Simulation summary

WO3 [Pnma] / r2SCAN / heat of formation -2.23 eV atom⁻¹; vs observed: WO3 (P21/c): formation enthalpy -2.184 eV/atom
beryllium hafnium fluoride (Be$_{2}$HfF$_{8}$) [P$\bar{4}$n2] / G0W0@r2SCAN (with r2SCAN's spin-orbit coupling added) / calculated spin-orbit-corrected G0W0 minimum direct gap 12.21 eV / calculated G0W0+SOC direct–fundamental gap difference 0.06 eV
P-3m1 La2O3(01-11) on F-43m BeSe(110) / r2SCAN+rVV10 / work of separation per unit area 0.811 J/m2 / shortest interatomic distance across the interface 1.48 Å / interface dipole barrier -1.40 eV
PbGeO4 [Pbcn] / r2SCAN / shear modulus of elasticity 84 GPa / modulus of elasticity 217 GPa
Cmce Ga(100) on F-43m InAs(111)A, fit 2 / r2SCAN+rVV10 / shortest interatomic distance across the interface 2.46 Å / interface dipole barrier -0.348 eV
SrF$_{2}$(111) on a cubic CuI(111)A substrate, fit 2 / r2SCAN+rVV10 / work of separation per unit area 0.412 J/m2 / shortest interatomic distance across the interface 2.16 Å / interface dipole barrier -1.35 eV
Y$_{3}$Ge$_{4}$(001)/AlP(110) / r2SCAN+rVV10 with HSE06 band edges (remark: this method failed a lab check: a barrier's change between two metals on one substrate) / Schottky barrier Φ$_{n}$ 0.398 eV / Schottky barrier Φ$_{p}$ 1.87 eV
Ir(100) on a BaZrO$_{3}$(100) substrate, fit 2 / r2SCAN+rVV10 / shortest interatomic distance across the interface 2.09 Å / interface dipole barrier 1.76 eV
SnSe$_{2}$(0001) on top of PbTi$_{3}$O$_{7}$(001) / r2SCAN+rVV10 with HSE06 band edges / valence band lineup (film measured from the substrate) 0.000727 eV / conduction band lineup (film measured from the substrate) -2.02 eV
R-3m Al4C3(0001) on Pm-3m SrTiO3(100) / r2SCAN+rVV10 with HSE06 band edges / valence band lineup (film measured from the substrate) 2.67 eV / conduction band lineup (film measured from the substrate) 1.48 eV
P4/nmm BiOBr(001) on P4/nmm NdSF(001) / r2SCAN+rVV10 with HSE06 band edges (remark: 4f levels left out) / valence band lineup (film measured from the substrate) -1.44 eV / conduction band lineup (film measured from the substrate) -0.699 eV
P213 RuSi(110) on P-3m1 Nd2O2Se(01-11) / r2SCAN+rVV10 with HSE06 band edges (remark: 4f levels left out) / valence band lineup (film measured from the substrate) 1.64 eV / conduction band lineup (film measured from the substrate) -0.648 eV